Computed values

compound & space group & system & method & remark & result & experimental value \\
\hline
V4SiGe3 & R3, no. 146 & - & GGA-PBEsol & - & density of electronic states g(E) within roughly 0.4 eV on either side of the Fermi level 0.631 states/eV per atom; VRH shear modulus G 88.28 GPa; E_Hill 226.9 GPa; highest phonon frequency at q = 0 for the cell used in the calculation 433.6 cm⁻¹; energy of mixing ΔE_mix (reference states: VGe and VSi, both in space group P213) 7.057 meV per atom; Poisson's ratio (Hill) 0.285 & - \\
Al2Ga2P2AsSb & Pmm2, no. 25 & - & DFT-LDA & - & average volume per atom 22.3 Å³/atom & - \\
HfPt2In & P4/mmm & - & r²SCAN & - & ρ_0λ within the basal plane 12.96 10⁻¹⁶ Ω m²; out-of-plane (c-axis) ρλ product 13.20 10⁻¹⁶ Ω m² & - \\
AlSnSe3 & P-31m, no. 162 & - & DFT-LDA & - & lowest Γ-point phonon frequency excluding acoustic modes (imaginary reported as negative) 39.89 cm⁻¹ & - \\
CaB2ZrO6 & R-3c, no. 167 & - & GGA-PBEsol & without LO-TO splitting & maximum zone-center phonon frequency (no LO-TO splitting) 1229 cm⁻¹ & - \\
ilmenite-type CaSnO3 & - & (0001) plane strained biaxially by -2% & HSE & - & calculated minimum direct band gap 5.338 eV & - \\
WSiO4 & I4_1md, no. 109 & - & r²SCAN & - & formation energy from the elements -2.27 eV/atom & - \\
La2PdCuGe2 & P-6m2, no. 187 & uniaxial [1-100] strain of +1.6% & GGA-PBEsol & - & average volume per atom 22.0 Å³/atom & - \\
AlGa2PAs2 & I-4m2, no. 119 & uniaxial [100] strain of +3% & r²SCAN & - & c-axis lattice parameter 16.57 Å; crystallographic density D_x 4.311 g/cc; average nearest-neighbor distance 2.421 Å; shortest P–neighbor distance in the first coordination shell 2.387 Å; d_max from P to its first coordination shell 2.416 Å; mean ε_trans -0.682 % & - \\
SnGe2Si2 & R3m & - & r2SCAN+rVV10 & - & average volume per atom 23.7 Å³/atom & - \\
Ca3Ag2Ga & P4/mmm, no. 123 & - & r²SCAN & - & length of lattice vector a 3.616 Å; c-axis lattice parameter 11.37 Å; crystallographic density D_x 4.534 g/cc; average nearest-neighbor distance 3.178 Å & - \\
WMoSe4 & P-6m2 & - & rVV10 & - & average volume per atom 21.3 Å³/atom & - \\
TaRu3 & P63/mmc & - & GGA-PBEsol & - & density of electronic states g(E) within roughly 0.2 eV on either side of the Fermi level 1.248 states/eV per atom & - \\
AgGaSe2 & P-4m2, no. 115 & - & GGA-PBEsol & - & lowest Γ-point phonon frequency excluding acoustic modes (imaginary reported as negative) 38.35 cm⁻¹; mean κ_lat (T = 300 K) 1.758 W m-1 K-1; basal-plane (⊥ c) lattice thermal conductivity at T = 300 K 1.926 W m-1 K-1; κ_ph ∥ c at 300 K 1.421 W m-1 K-1; average κ_L at 300 K (isotopically pure) 1.766 W m-1 K-1 & AgGaSe2 (I-42d): thermal conductivity = 1.1 W/(m K) (single crystal, in the basal plane), thermal conductivity = 1 W/(m K) (single crystal, along c); AgGaSe2 (I-42d): thermal conductivity = 1.1 W/(m K) (295 K, earlier value) \\
SnGe3 & R-3m, no. 166 & - & r²SCAN & - & lowest Γ-point phonon frequency excluding acoustic modes (imaginary reported as negative) 40.47 cm⁻¹ & - \\
AlRuPdIn & F-43m, no. 216 & - & WC & - & average volume per atom 15.4 Å³/atom & - \\
InAl3N4 & Amm2, no. 38 & (001) plane strained biaxially by +3% & r²SCAN & - & d_max from N to its first coordination shell 2.128 Å; lattice strain Δd/d_0 of the (001) planes -3.591 % & - \\
Pt2Se3Te & P3m1, no. 156 & uniaxial [1-100] strain of -2% & r2SCAN+D3(BJ) & - & average volume per atom 21.7 Å³/atom & - \\
BeCdSe2 & Pmn2_1, no. 31 & - & TASK & doubtful & hole effective mass m_h* harmonically averaged over directions 0.771 m₀ & - \\
LuScGa4S8 & C2/m, no. 12 & - & HSE & without LO-TO splitting & maximum zone-center phonon frequency (no LO-TO splitting) 341 cm⁻¹ & - \\
NiZn2Si & I4/mmm, no. 139 & keeping the NiCu2Si lattice & HSE & - & calculated VBM–CBM gap 0.00 eV & - \\
BeCd3Te4 & Amm2, no. 38 & - & HSE & - & formation energy from the elements -0.50 eV/atom & - \\
Zr2MoSe3Te3 & P3m1, no. 156 & - & r2SCAN+rVV10 & - & formation energy from the elements -0.98 eV/atom & - \\
Mg2CuInS4 & I-42m, no. 121 & - & r2SCAN+D3(BJ)-ATM & - & ε(0) 7.8 & - \\